| formula | space group | system | method | remark | calculated energy band gap [eV] | experiment |
|---|---|---|---|---|---|---|
| ZnRuLaSr3O8 | Amm2 | - | HSE | - | 2.5 | - |
| Sc6S5 | C2/m | (110) face, 15.5-Å-thick slab | HSE | - | 0.0 | - |
| VZnAgO4 | - | slab cut parallel to the (100) plane, approx. thickness 8 Å, S instead of the outermost O | HISS | - | 3.1 | - |
| V4Mo5 | I4/mmm | - | HSE | - | 0.0 | - |
| Al5FeRu4 | P4/mmm | (110) face, 8.4-Å-thick slab | GGA-PBEsol | - | 0.0 | - |
| IrRb4O4 | I4/m | (100) face, 16.3-Å-thick slab | LDA | not the ground state; doubtful: the gap is so narrow that the bands may be crossed or inverted | 0.1 | - |
| MgLa2FeSe6 | R-3 | - | HSE | - | 0.0 | - |
| In2Au5 | C2/c | (001) face, 3.8-Å-thick slab | HISS | - | 0.0 | - |
| Ba3Ga2Ge2 | Immm | (010) surface, 7.5 Å film | r²SCAN | - | 0.0 | - |
| Ni4PtFeMn4 | P4/m | (110) face, 9.4-Å-thick slab | r²SCAN | - | 0.0 | - |
| PtTa5 | Cmmm | (010) face, 13.5-Å-thick slab | HSE | - | 0.0 | - |
| Al4Rh5Zr | - | slab cut parallel to the (101) plane, roughly 9 angstroms thick, using the ordered phase's crystallographic axes, outermost aluminum atoms replaced by magnesium | r²SCAN | - | 0.0 | - |
| Al2Ti | Pmmn | (010) face, 3.7-Å-thick slab | GGA-PBEsol | - | 0.0 | - |
| Ga3IrLa | I4mm | (100) face, 8.6-Å-thick slab | GGA-PBEsol | - | 0.0 | - |
| GaCo4Mn3 | I4/mmm | - | GGA-PBEsol | doubtful: it relaxed to a cell whose proportions differ from the given one's by over 8% | 0.0 | - |
| MnCr2TaO8 | Cmmm | - | PBEsol+DMFT | not the ground state | 0.0 | - |
| MoHfSi | P-62m | (10-10) face, 6.1-Å-thick slab | GGA-PBEsol | - | 0.0 | - |
| Ga4Ti2La | - | slab cut parallel to the (100) plane, roughly 14 angstroms thick, using the ordered phase's crystallographic axes, outermost gallium atoms replaced by zinc | r²SCAN | - | 0.0 | - |
| CdSiN2 | Pna21 | - | HISS | - | 3.6 | - |
| SrTe | P63/mmc | (10-10) face, 8.0-Å-thick slab | GW (G0W0@r2SCAN) | - | 4.1 | bulk SrTe (Fm-3m): smallest direct gap = 3.6 eV (optical spectroscopy) |
| BiAu4Pd4 | I4/mmm | (100) face, 8.7-Å-thick slab | HSE | - | 0.0 | - |
| WMo3 | Fm-3m | (110) surface, 4.4 Å film | HSE | - | 0.0 | - |
| CrSrO4 | I41/a | (001) face, 9.2-Å-thick slab | r2SCAN+rVV10 | - | 2.7 | bulk CrSrO4 (P21/c): band gap = 2.44 eV |
| Cu4Ca2SiAs3 | P-4m2 | - | BEEF-vdW | - | 0.0 | - |